First-principles data

LDA predicts that the (110) surface of γ-TiAl (P4/mmm) (12.0 Å film) has a workfunction of 4.16 eV.
optB86b-vdW predicts that a sheet of ordered SnS$_{1.5}$Se$_{0.5}$ (Cm, monoclinic) (3 layers) (remark: doubtful) has an ionization energy of 6.16 eV.
r2SCAN gives a Ga dopant on a Zn site (next to 4 S) in ordered Cd$_{0.5}$Zn$_{0.5}$S$_{0.5}$Se$_{0.5}$ (R3m, rhombohedral) (1 in 8) a substitution energy E$_{sub}$ of 1.32 eV.
PBEsol predicts that a sheet of zirconium trisulfide has an electron effective mass m* of 0.50 mₑ.
PBEsol gives the ordered Hg$_{0.5}$Zn$_{0.5}$S$_{0.5}$Se$_{0.5}$ (11$\bar{2}$0) surface (P3m1, trigonal) (8.1 Å film) an electron affinity of 4.43 eV.
PBE gives a Zr dopant on a Hf site (site 3 of 4) in Hf$_{2}$TiCN$_{2}$ (P3m1, trigonal) (25% Zr) a density of states within about 0.4 eV of the Fermi energy of 0.309 states/eV per atom.
LDA predicts that the GeSc$_{2}$SeTe$_{3}$ (010) surface (Imm2, orthorhombic) (14.5 Å film) has an electron affinity of 4.44 eV.
When bulk CuInS2 (chalcopyrite, I-42d) is measured, the band gap is 1.5 eV (298 K). PBE predicts that the chalcopyrite copper indium sulfide (110) surface (I$\bar{4}$2d, tetragonal) (7.9 Å film) has a computed minimum direct energy gap of 0.652 eV.
PBEsol predicts that the Hf$_{4}$CN (010) surface (Cmmm, orthorhombic) (7.5 Å film) has a workfunction of 3.47 eV.
As measured, Fe0.5Ni0.5 (alloy, Fm-3m) has a saturation moment per atom of 1.65 μB (magnetisation). LDA gives L10 NiFe a magnetization M of 1.57 μB per atom.
PBE+D3(BJ) gives Janus SnSSe a computed minimum direct energy gap of 1.239 eV.
LDA predicts that the (100) surface of TiSe (Pnma) (12.8 Å film) (remark: doubtful: it includes the strain energy of another functional's geometry) has a specific surface energy of 2.00 J/m².
PBE+D3(BJ) gives Ni2STe (R3m) an atomic volume of 16.6 Å³/atom.
PET-OMAD-S+D3(BJ) (machine-learned potential) predicts that a Ga dopant on a Sn site (site 2 of 2) in ordered Sn$_{0.75}$Ge$_{0.25}$O$_{2}$ (Cmmm, orthorhombic) (1 in 6) has a substitution energy E$_{sub}$ of 1.31 eV.
PBEsol predicts that LaYV$_{2}$O$_{8}$ (I$\bar{4}$m2, tetragonal) has a mass density of 4.517 g/cc, a mean NN distance of 1.822 Å, a unit-cell edge length a of 7.273 Å, a lattice constant c of 6.362 Å, an avg. distance from Y to its 8 NNs of 2.384 Å and an avg. distance from La to its 8 NNs of 2.459 Å.
HSE06@PBE gives the neutral O vacancy (site 2 of 6) in ordered Hf$_{0.25}$Zr$_{0.75}$O$_{2}$ (Pmm2, orthorhombic) (24-atom cell) a computed largest spacing between adjacent energy levels near the Fermi level of 3.424 eV and a computed energy separation between the highest filled and lowest empty states of 1.978 eV.
PBE gives Bi$_{2}$TaSbO$_{8}$ (Cm, monoclinic) an atomic volume of 14.3 Å³/atom.
rSCAN predicts that a sheet of 3R-MoS2 (R3m) (1 layer) has an electron effective mass m* of 0.44 mₑ.
LDA predicts that a (010) film of WGeSi (about 8 Å thick ({001} on the underlying tetragonal axes), with C for the outermost Ge) has a computed E$_{gap}$ of 0.00 eV.
PBEsol predicts that Se substituting for Br in a sheet of Ca2CuO2Br2 (1 in 8) (remark: doubtful) has a workfunction of 5.73 eV.
r2SCAN gives a B dopant on a Si site (site 3 of 4) in ordered Sn$_{0.2}$Si$_{0.8}$C (P3m1, trigonal) (1 in 12) (remark: doubtful: it includes the strain energy of another functional's geometry) a substitution energy E$_{sub}$ of 2.73 eV.
PBEsol gives the neutral S vacancy (site 3 of 4) in 8H-zinc sulphide (48-atom cell, Zn-rich) a defect formation enthalpy ΔH$_{f}$ of 2.00 eV.
PBEsol predicts that the Ga$_{3}$PBi$_{2}$ (100) surface (Imm2, orthorhombic) (4.2 Å film) has a specific surface energy of 0.39 J/m².
MACE-MPA-0+D3(BJ) (machine-learned potential) predicts that SnPtS$_{2}$Se$_{2}$ (P2/m, monoclinic) has an atomic volume of 22.0 Å³/atom.
PBE predicts that the ordered Mg$_{0.5}$Zn$_{0.5}$O (100) surface (Pmn2$_{1}$, orthorhombic) (8.2 Å film) has an electron affinity of 3.61 eV.
PET-MAD-S 1.6 (machine-learned potential) predicts that ordered NaAgS$_{0.5}$Te$_{0.5}$ (P4mm, tetragonal) has an atomic volume of 22.7 Å³/atom.
When TiO2 (anatase, I41/amd) is measured, the ionisation energy is 7.3 eV (valence band maximum relative to vacuum). PBEsol predicts that the baddeleyite-type titania (100) surface (P2$_{1}$/c, monoclinic) (9.4 Å film) has an ionization energy of 7.60 eV.
rVV10 predicts that a sheet of molybdomenite (lead selenite) (3 layers) (remark: doubtful) has a directionally averaged hole effective mass (harmonic mean) of 2.671 mₑ.
PBEsol gives Ti$_{2}$N$_{2}$O (Cmc2$_{1}$, orthorhombic) a unit-cell edge length a of 10.02 Å, a b lattice parameter of 5.981 Å, a lattice constant c of 5.427 Å, a mass density of 2.853 g/cc, a mean NN distance of 1.843 Å and an avg. distance from O to its 2 NNs of 1.811 Å.
PBEsol predicts that the orthorhombic barium iodide (001) surface (Pnma, orthorhombic) (10.6 Å film) has a specific surface energy of 0.18 J/m².
r²SCAN+rVV10 gives a sheet of Ga2TeSe (R3m) (1 layer) (remark: doubtful) an ionization energy of 5.71 eV.
r²SCAN+SOC gives the Al$_{3}$N$_{2}$As (100) surface (Imm2, orthorhombic) (8.2 Å film) an ionization energy of 5.43 eV.